First-principles data

cubic Mn7CaO12
functional: r2SCAN+U
cell volume per atom: 10.1 A^3/atom
expt.: Mn7CaO12 (R-3): volume = 9.98 Å³/atom (diffraction)

TcFe2NiO6 in R3
functional: r2SCAN+U
cell volume per atom: 10.3 A^3/atom